{"compound": "hexagonal SZn", "space_group": "P6₃mc, No. 186", "system": "+2% biaxial strain in the (0001) plane", "method": "PET-OMat-S (machine-learned potential)", "volume [Å³/atom]": 20.8, "expt.": "unstrained SZn (4-layer polytype, P63mc): volume = 19.81 Å³/atom (diffraction)"}